Computed values

## hexagonal La₂O₃
PBEsol results
calculated smallest direct gap: 3.859 eV
observed: La2O3 (C-form, Ia-3): optical gap = 5.6 eV (film, onset of strong absorption, UV absorption edge)

## europium osmium boride (Eu₂Os₃B₅) in C2
PBE+U results
energy of formation: -0.34 eV/atom

## FeB-type LaSi
r2SCAN+rVV10 results
density of states within about 0.2 eV of the Fermi level: 0.826 states/eV per atom

## hafnium tantalum silicide (HfTaSi₂) in P4/mmm
rSCAN results
remark: doubtful: it includes the strain energy of another functional's geometry
energy of formation: -0.33 eV/atom

## zinc-blende InP in F-43m, +1% biaxial strain in the (001) plane
GW (G0W0@PBE) results
calculated band gap: 0.77 eV
observed: unstrained InP (sphalerite, F-43m): band gap = 1.35 eV (at Γ)

## mercury iron aluminum selenide (HgFeAl₄Se₈) in F4̄3m, biaxial ε_∥ = +0.75%, (001) plane
PET-OMat-S+D3(BJ) (machine-learned potential) results
energy relative to the unstrained cell: 0.559 meV/atom
mean in-plane stress, positive in tension: 0.505 GPa

## ordered RuGe₀.₂₅Si₀.₇₅ in R3
PBEsol results
volume: 13.2 Å³/atom

## VOBr, 2D slab, under an in-plane biaxial strain of -0.75%
LDA results
work function: 4.79 eV

## Na-Ga compound Na₉Ga₄ in Cmcm, biaxial ε_∥ = -4.5%, (001) plane
r²SCAN results
lattice constant a: 5.100 Å
lattice constant b: 8.837 Å
lattice constant c: 27.71 Å
density: 2.584 g/cm³
mean distance to the nearest neighbour: 2.889 Å
shortest distance from Ga to its first shell of neighbours: 2.406 Å

## Co3NiSi8 in I4/mmm, +2.25% biaxial strain in the (001) plane
PBEsol results
strain normal to the (001) plane: -2.459 %

## gallium vanadium carbide (GaVC₂) in Cm, biaxially strained by +4.5% in the (001) plane, cell otherwise fixed
PBEsol results
mean distance to the nearest neighbour: 1.941 Å
shortest distance from Ga to its first shell of neighbours: 2.052 Å
longest distance from Ga to its first shell of neighbours: 2.165 Å

## WTiV2O8 in P2/m, -3% uniaxial strain along [001]
PBE results
longest distance from W to its first shell of neighbours: 2.015 Å
mean transverse strain: 1.076 %

## ordered Sn₀.₁Ge₀.₉ in Imm2, biaxial ε_∥ = -3%, (100) plane
PBE results
energy relative to the unstrained cell: 19.16 meV/atom
mean in-plane stress, positive in tension: -4.178 GPa

## Na2LiInP2 in P-4m2
PBE results
elastic constant C33: 74.46 GPa
elastic constant C44: 18.92 GPa
Poisson's ratio (Hill average): 0.248
longitudinal speed of sound in a polycrystal: 4.743 km/s
transverse speed of sound in a polycrystal: 2.745 km/s
elastic Debye temperature: 329.0 K

## gadolinium lanthanum ruthenium silicide (GdLaRu₄Si₄) in Cmmm, biaxial ε_∥ = -0.5%, (010) plane
r²SCAN results
density of states within about 0.2 eV of the Fermi level: 0.480 states/eV per atom
spin polarisation near the Fermi level: -2.76 %
largest spin moment on one atom: 6.826 μB

## Cd2SSe in P-6m2
SevenNet-0 (machine-learned potential) results
remark: without LO-TO splitting
top optical phonon: 215 cm-1

## indium gallium phosphide (InGa₂P₃) in P3m1
GFN1-xTB (tight binding) results
volume: 23.4 Å³/atom

## CsCl-type ZrPd
r²SCAN results
density: 8.816 g/cm³
mean distance to the nearest neighbour: 2.892 Å
lattice constant a: 3.339 Å
mean distance from the Zr site to its 8 nearest neighbours: 2.892 Å

## γ-TiCu in P4/nmm, +1% biaxial strain in the (100) plane
PET-OMat-S (machine-learned potential) results
volume: 14.5 Å³/atom
observed: unstrained TiCu (P4/nmm): volume = 14.22 Å³/atom (diffraction)

## Hf₃SiO₈ in P2/m, at 10 GPa
PBEsol results
calculated band gap: 3.04 eV

## Bi₂Sb₄Se₃Te₆, 2D slab
HSE06 results
calculated smallest direct gap: 1.334 eV

## ordered Sn₀.₂₅Ge₀.₇₅O₂ in C2/m, fixed SnSi₃O₈ cell
LDA results
mean distance to the nearest neighbour: 1.822 Å
mean distance from the Ge site to its 6 nearest neighbours: 1.825 Å

## GaP, sheet
PBE results
mean distance to the nearest neighbour: 2.262 Å
height between the outermost atoms: 0.000 Å
lattice constant a: 3.919 Å
mean distance from the Ga site to its 3 nearest neighbours: 2.262 Å

## molybdenum cobalt silicide (MoCoSi₄) in R3̄m
MACE-MPA-0 (machine-learned potential) results
volume: 14.0 Å³/atom

## HfSiO₄ in Ima2
r²SCAN results
remark: doubtful
hole mass (harmonic mean over directions): 2.132 m_e

## hafnium niobium nitride (HfNb₂N₃) in P3̄m1, at 5 GPa
PET-OMAD-S (machine-learned potential) results
volume: 10.6 Å³/atom

## calcium magnesium iron hydride (CaMgFeH₆) in F4̄3m
r²SCAN results
remark: doubtful
hole mass (harmonic mean over directions): 8.250 m_e

## ordered Ge₀.₅₆₂₅Si₀.₄₃₇₅ in Pm, biaxial ε_∥ = +1.2%, (100) plane
Tersoff (force field) results
energy relative to the unstrained cell: 3.466 meV/atom
mean in-plane stress, positive in tension: 2.122 GPa

## Pb2TiVO6 in P4/mmm
PBE+rVV10L results
density of states within about 0.2 eV of the Fermi level: 0.292 states/eV per atom

## lutetium aluminum oxide (LuAl₃O₆) in R3
PBE results
shear modulus (Hill average): 100.3 GPa
Young's modulus (Hill average): 255.4 GPa
elastic constant C11: 366.6 GPa
elastic constant C12: 158.1 GPa
elastic constant C13: 91.35 GPa
elastic constant C33: 299.7 GPa

## L12 Pt₃Fe
PBE results
remark: not the ground state
bulk modulus: 224 GPa

## ordered Sc₃Mg₀.₅Cd₀.₅C in Fm3̄m, biaxial ε_∥ = -1.5%, (001) plane
MACE-MPA-0 (machine-learned potential) results
energy relative to the unstrained cell: 4.784 meV/atom
mean in-plane stress, positive in tension: -2.783 GPa